First-principles data

KSb2Se4 (space group P-1) / HSE06 / calculated lowest direct bandgap 1.99 eV
6H-BaFeO3 / r2SCAN / V/N 12.5 Å³ per atom [experiment: BaFeO3 (R3m): volume 13.08 Å³/atom (293 K, diffraction)]
Nb5Ge (0 1 0) (space group Cmmm) / BEEF-vdW, on RPBE's structures / BEEF-vdW hydrogen adsorption energy E_ads -0.72 eV
InGa2N3 (space group Cmc2_1), neutral N vacancy / r²SCAN with the RPA's correction / RPA-corrected E_f(V_N) 2.43 eV
LiBiSiO4 (space group Pnma) / r2SCAN / B0 72 GPa
AgTa2Te4 (space group C2/m) / r²SCAN+rVV10 / V/N 25.1 Å³ per atom
Li2Ta3N5 (space group C2/m) / PBEsol / V/N 9.8 Å³ per atom
Co2ZnSi (space group P4/mmm) / r2SCAN / calculated band-gap energy 0.00 eV
Pd4Si (space group Cmmm) / r2SCAN / B0 176 GPa [experiment: Pd4Si (amorphous): bulk modulus 180 GPa]
In4Te3 (space group Pnnm) / r2SCAN / electronic part of the relative permittivity at the r²SCAN level 17.01
CuPt-ordered GaAs0.5P0.5 (01-18) / r2SCAN / surface energy γ 0.80 J/m²
NbMoB (space group Cmcm) / PBEsol / shear modulus μ 160 GPa / Young's modulus 403 GPa
hexagonal perovskite Ba3MgSb2O9 (11-20) / r2SCAN / surface energy γ 1.05 J/m²
Sr2Hf3S8 (space group C2/m) / r2SCAN / shear modulus μ 22 GPa / Young's modulus 58 GPa
Nd2InTe (space group Cmcm) / r²SCAN+rVV10 / shear modulus μ 33 GPa / Young's modulus 84 GPa
Hf4CoAg (space group F-43m) / PBEsol / net magnetization 0.00 Bohr magnetons per atom